Calculated properties

Crystal & Space group & Case & lab value & Theory & Remark & Result \\
\hline
L12 Pt3Ag & Pm-3m & - & - & r2SCAN & - & density of states within about 0.2 eV of the Fermi level 0.882 states/eV per atom; mean Fermi velocity 4.351 10⁵ m/s \\
WCoAl intermetallic & P3$_{1}$12, #151 & - & - & LAK & - & density of states within about 0.2 eV of the Fermi level 0.659 states/eV per atom \\
hexagonal close-packed nickel & - & - & Ni (Fm-3m): ordered moment = 0.6 μB (for Ni, reduced to saturation at 0 K) & PBEsol & - & density of states within about 0.2 eV of the Fermi level 1.980 states/eV per atom; spin polarisation near the Fermi level -83.04 %; largest spin moment on one atom 0.631 μB \\
Au$_{2}$InAl$_{3}$ intermetallic & Fmm2, #42 & - & - & LAK & - & density of states within about 0.2 eV of the Fermi level 0.328 states/eV per atom \\
ZrReS2Te2 & P-6m2 & at 0.5 GPa & - & LDA & - & density of states within about 0.2 eV of the Fermi level 0.964 states/eV per atom \\
copper & - & - & shear modulus = 46 GPa (99.90% pure), Young's modulus = 129.8 GPa (isotropic), C44 = 75 GPa (from elastic measurements), transverse speed of sound = 2300 m/s (fcc) & PBE & - & density of states within about 0.2 eV of the Fermi level 0.304 states/eV per atom; mean Fermi velocity 10.91 10⁵ m/s; shear modulus (Hill average) 50.25 GPa; Young's modulus (Hill average) 134.5 GPa; elastic constant C44 77.73 GPa; transverse speed of sound in a polycrystal 2.390 km/s \\
HfSSe & P$\bar{6}$m2, #187 & - & - & PBE & doubtful & density of states within about 0.2 eV of the Fermi level 0.141 states/eV per atom \\
TiCoSi & P-62m & -1.5% uniaxial strain along [0001] & - & LDA & - & density of states within about 0.2 eV of the Fermi level 0.811 states/eV per atom \\
TiSSe & - & two-dimensional (2D) nanosheet & - & r2SCAN & - & density of states within about 0.2 eV of the Fermi level 0.181 states/eV per atom; mean in-plane Young's modulus of the sheet 63.67 N/m \\
tantalum tungsten nitride (Ta$_{4}$WN$_{5}$) & P$\bar{6}$m2, #187 & +2% uniaxial strain along [0001] & - & WC & - & density of states within about 0.2 eV of the Fermi level 0.253 states/eV per atom \\
zirconium titanium nitride (ZrTi$_{2}$N$_{3}$) & I4/mmm, #139 & +2% biaxial strain in the (001) plane & - & PBE & - & density of states within about 0.2 eV of the Fermi level 0.414 states/eV per atom; energy relative to the unstrained cell 15.07 meV/atom; mean in-plane stress, positive in tension 10.82 GPa \\
AlB2-type TaB2 & P6/mmm & - & - & r2SCAN & - & density of states within about 0.2 eV of the Fermi level 0.332 states/eV per atom; mean Fermi velocity 8.981 10⁵ m/s \\
Cu3Au-type MnNi$_{3}$ & - & - & ordered moment = 3.15 μB (for Mn, atomically ordered alloy, approximate value) & MS2 & - & density of states within about 0.2 eV of the Fermi level 0.463 states/eV per atom; spin polarisation near the Fermi level 10.26 %; largest spin moment on one atom 3.440 μB \\
TiAl2 & I4/mmm & - & - & LDA & - & density of states within about 0.2 eV of the Fermi level 0.520 states/eV per atom; mean Fermi velocity 4.588 10⁵ m/s \\
gallium antimonide & I$\bar{4}$m2, #119 & -2.25% uniaxial strain along [110] & - & RPBE & - & density of states within about 0.2 eV of the Fermi level 0.428 states/eV per atom; mean Fermi velocity 11.23 10⁵ m/s; uniaxial stress, positive in tension -1.956 GPa \\
hafnium tin sulfide (HfSnS$_{4}$) & Cmmm, #65 & - & - & LDA & doubtful & density of states within about 0.2 eV of the Fermi level 0.118 states/eV per atom \\
NbRe intermetallic & Cmmm, #65 & - & - & PBE & - & density of states within about 0.2 eV of the Fermi level 0.582 states/eV per atom; mean Fermi velocity 6.904 10⁵ m/s \\
D023 hafnium trialuminide & I4/mmm, #139 & - & - & optB86b-vdW & - & density of states within about 0.2 eV of the Fermi level 0.290 states/eV per atom \\
CaPbGe$_{2}$O$_{6}$ & P4/mmm, #123 & - & - & PBE & - & density of states within about 0.2 eV of the Fermi level 0.006 states/eV per atom \\
tantalum titanium silicide (TaTi$_{3}$Si$_{4}$) & Pmm2, #25 & on the lattice of ZrTi3Si4 & - & PBE & - & density of states within about 0.2 eV of the Fermi level 0.633 states/eV per atom \\
Zr$_{4}$C$_{3}$N & Pm$\bar{3}$m, #221 & - & - & LDA & - & density of states within about 0.2 eV of the Fermi level 0.204 states/eV per atom \\
Ti2MoN3 & P-3m1 & - & - & WC & - & density of states within about 0.2 eV of the Fermi level 0.506 states/eV per atom \\
HfOs intermetallic & Pm$\bar{3}$m, #221 & - & - & WC & - & density of states within about 0.2 eV of the Fermi level 0.179 states/eV per atom \\
cobalt & Fm$\bar{3}$m, #225 & +1% uniaxial strain along [111] & Co (cubic close-packed (fcc), nanocrystalline, Fm-3m): ordered moment = 1.8 μB (film, 21.6 nm, for Co, 300 K, SQUID magnetometry) & WC & - & density of states within about 0.2 eV of the Fermi level 1.125 states/eV per atom; mean Fermi velocity 3.858 10⁵ m/s; spin polarisation near the Fermi level -73.46 %; largest spin moment on one atom 1.734 μB; energy relative to the unstrained cell 1.164 meV/atom; uniaxial stress, positive in tension 4.064 GPa \\
Te & C2/m & - & - & r2SCAN+rVV10 & doubtful & density of states within about 0.2 eV of the Fermi level 0.159 states/eV per atom \\
Gd2SeP & R-3m & +1.5% biaxial strain in the (0001) plane & - & PBEsol & doubtful & density of states within about 0.2 eV of the Fermi level 0.559 states/eV per atom \\
LaNi$_{2}$Sn$_{2}$ intermetallic & I4/mmm, #139 & at 8 GPa & - & LDA & - & density of states within about 0.2 eV of the Fermi level 0.744 states/eV per atom \\
magnesium ruthenium phosphide (MgRuP$_{2}$) & R3m, #160 & - & - & r2SCAN & - & density of states within about 0.2 eV of the Fermi level 0.842 states/eV per atom; mean Fermi velocity 3.437 10⁵ m/s \\
zirconium tungsten oxide (ZrWO$_{4}$) & P4/mmm, #123 & - & - & PBEsol & - & density of states within about 0.2 eV of the Fermi level 0.583 states/eV per atom \\
Ga$_{3}$N$_{2}$As & I$\bar{4}$m2, #119 & -4.5% biaxial strain in the (100) plane & - & AM05 & - & density of states within about 0.2 eV of the Fermi level 0.118 states/eV per atom; energy relative to the unstrained cell 45.19 meV/atom; mean in-plane stress, positive in tension -11.11 GPa \\
MoHfSiN & R3m & - & - & WC & - & density of states within about 0.2 eV of the Fermi level 0.742 states/eV per atom; mean Fermi velocity 3.106 10⁵ m/s \\
tungsten iron nickel boride (W$_{4}$FeNiB$_{4}$) & C2/m, #12 & - & - & PBE & - & density of states within about 0.2 eV of the Fermi level 0.386 states/eV per atom \\